Calculated properties

r2SCAN gives monoclinic LaPO₄ (remark: without LO-TO splitting) a top zone-centre optical mode of 1085 cm-1. When it is measured, the highest zone-centre phonon is 1092 cm⁻¹ (powder, 295 K, infrared absorption). r2SCAN+rVV10 gives hexagonal W₃Te₄Se₂ in No. 187 (remark: without LO-TO splitting) a top zone-centre optical mode of 292 cm-1. r2SCAN+rVV10 gives monoclinic CdC₄N₂H₄Cl₂ in No. 12 (remark: without LO-TO splitting) a top zone-centre optical mode of 3194 cm-1. r2SCAN predicts that Li2AgSbS4 in I-4 (remark: without LO-TO splitting) has a top zone-centre optical mode of 365 cm-1.